Calculated properties

PET-OMAD-S (machine-learned potential) predicts that Ir2Hg5 in C2/m has an arithmetic mean of the Voigt and Reuss shear moduli of 18.57 GPa, a modulus of elasticity (Hill average) of 52.37 GPa, a ν_VRH of 0.410, an aggregate compressional wave velocity VP of 2.838 km s⁻¹, an isotropic aggregate VS of 1.109 km s⁻¹ and a θD^el of 134.0 K.

DFT-HSE06 gives Pb2GeSn in Pmm2 (under 4.5 GPa pressure) a theoretical VBM–CBM gap of 0.0 eV.

r2SCAN0 predicts that wurtzite InP in P6_3mc (+1.5% strain applied along the [1-100] axis) has a mean atomic volume of 25 Å3/atom. In the lab, unstrained InP (F-43m) shows a volume of 25.27 Å³/atom (diffraction).

DFT-PBEsol predicts that HfCoNiSi2 in I-4m2 has a K0 of 188 GPa.

DFT-HSE06 gives BeZn2S2Se in P3m1 an electron band mass of 0.21 m_0.

rMS-RPBEl gives Zr5TiN6 in P-3m1 a mean atomic volume of 12 Å3/atom.

DFT (LDA) predicts that CaRuN in P42/mmc has a theoretical VBM–CBM gap of 0.0 eV.

DFT (LDA) predicts that Mg4ZnO5 in R-3m has an electron band mass of 0.35 m_0.